Calculated properties

Compound  Space group  Case  Method  Remark  Result  experiment
ZrPt<sub>2</sub>NiGe<sub>4</sub>  Pm  -2% uniaxial deformation along [010]  PET-OMat-S (machine-learned potential)  -  V/N 17.0 A^3/atom  -
CdI2-type magnesium chloride  -  -  PBE+rVV10L  -  C<sub>33</sub> 13.46 GPa; C<sub>44</sub> 3.33 GPa; VRH Poisson's ratio 0.246  -
NaLaHf2O6  I-42m  -  DFT-r2SCAN  -  harmonic mean of the directional hole effective masses 1.196 mₑ  -
hexagonal chromium disilicide  -  under an applied pressure of 4.5 GPa  DFT-r2SCAN  -  calculated energy band gap 0.58 eV  CrSi2 (P6222) at ambient pressure: band gap 0.3 eV (300 K)
t-tellurium  -  -  DFT (LDA)  -  bulk modulus B<sub>0</sub> 44 GPa  bulk modulus 23 GPa (measurement temperature between 1 and 300 K)
rock-salt tin selenide  Fm-3m  fixed PbSe cell  DFT-PBEsol  -  polycrystalline P-wave velocity 3.636 km/s; isotropic aggregate V<sub>S</sub> 2.179 km/s; elastic-constant Debye temperature T<sub>D</sub> 235.3 K  unstrained SnSe (Pnma): transverse speed of sound 1250 m/s (ultrasonic pulse echo); unstrained SnSe (orthorhombic distorted rock salt, Pnma): Debye temperature 188 K (300 K); unstrained SnSe (α, Pnma): longitudinal speed of sound 2717 m/s
ordered Hg<sub>0.25</sub>Cd<sub>0.5</sub>Zn<sub>0.25</sub>O  P3m1  -  PBE+D3(BJ)  -  calculated energy band gap 0.00 eV  -
Sr<sub>2</sub>SbH  P4/mmm  -  DFT-PBEsol  -  theoretical density 4.234 g/cm^3; nearest-neighbor distance averaged over all atoms 2.796 Å; a 5.203 Å; unit-cell parameter c 4.318 Å; average nearest-neighbor distance at the 4-coordinate H site 2.601 Å  -
titanium dioxide  Fd-3m  -0.8% uniaxial deformation along [001]  GFN1-xTB (tight binding)  -  E(ε) − E(0) 0.138 meV atom⁻¹; σ<sub>uniaxial</sub> (tensile > 0) -0.257 GPa  -
Mn2GaB  Pmn21  -  DFT-r2SCAN  -  DOS within ~0.2 eV of E<sub>F</sub> 0.447 states/eV per atom; near-E<sub>F</sub> spin polarization -32.75 %; maximum spin magnetic moment on a single atom 2.710 μB  -
ordered Sn<sub>0.5</sub>Ge<sub>0.125</sub>Si<sub>0.375</sub>  Pmm2  -  DFT-r2SCAN  -  longest Sn–X distance (X = first-shell neighbor) 2.775 Å  -
weberite-type Y<sub>3</sub>TaO<sub>7</sub>  C222<sub>1</sub>  -  DFT-PBEsol  -  effective mass of electrons 1.11 mₑ  -
CdZn3S2Se2  Cmm2  -  PBEsol+D3  -  V/N 21.9 A^3/atom  -
KGaSe<sub>2</sub>  I-42d  +0.8% (001) biaxial strain  DFT-PBEsol  -  calculated energy band gap 1.65 eV  -
Ru4Ge3Si  R3  -  SevenNet-0+D3(BJ) (machine-learned potential)  -  C<sub>44</sub> 32.69 GPa; VRH Poisson's ratio 0.377; polycrystalline P-wave velocity 4.577 km/s; isotropic aggregate V<sub>S</sub> 2.033 km/s; elastic-constant Debye temperature T<sub>D</sub> 285.6 K  -
ordered Ba<sub>0.5</sub>Ca<sub>0.5</sub>MnO<sub>3</sub>  P4/mmm  +1% (001) biaxial strain  DFT-PBE  not the ground state  a 5.535 Å; unit-cell parameter c 3.809 Å; theoretical density 5.454 g/cm^3; nearest-neighbor distance averaged over all atoms 2.089 Å; shortest center-to-vertex distance in the Ba coordination polyhedron 2.768 Å; longest Ba–X distance (X = first-shell neighbor) 2.795 Å  -
ordered W<sub>0.5</sub>Mo<sub>0.5</sub>S<sub>1.5</sub>Te<sub>0.5</sub>  P3m1  -  PBE+D3(BJ)  -  V/N 18.8 A^3/atom  -
CsCl-type LaAg  Pm-3m  -  DFT-r2SCAN  -  C<sub>44</sub> 22.36 GPa; VRH Poisson's ratio 0.368; polycrystalline P-wave velocity 3.213 km/s; isotropic aggregate V<sub>S</sub> 1.469 km/s; elastic-constant Debye temperature T<sub>D</sub> 162.8 K  C44 20.9 GPa (270 K, elastic constant measurement), Debye temperature 125 K (cubic, calorimetric)
YCl  P-3m1  -  r²SCAN+D3(BJ)  -  V/N 27.7 A^3/atom  -
CaPI  Fmmm  -  DFT-PBE  -  theoretical density 3.509 g/cm^3; nearest-neighbor distance averaged over all atoms 2.753 Å; a 7.652 Å; b lattice parameter 8.936 Å; unit-cell parameter c 10.96 Å; mean first-shell distance at the P site 2.061 Å  -
HfSn<sub>3</sub>O<sub>8</sub>  Pmmm  under an applied pressure of 1.5 GPa  DFT-PBEsol  -  V/N 10.8 A^3/atom  -
magnesium orthosilicate  Fd-3m  -  rigid-ion Morse (force field)  -  V/N 9.7 A^3/atom  volume 9.36 Å³/atom (diffraction)
ordered Cd<sub>0.5</sub>Zn<sub>0.5</sub>S  P-4m2  fixed CdZnSe<sub>2</sub> cell  GLLB-SC  -  calculated energy band gap 2.07 eV  -
MnFe<sub>3</sub>  C2/m  -  DFT (LDA)  -  shortest interatomic distance involving Fe 2.391 Å  -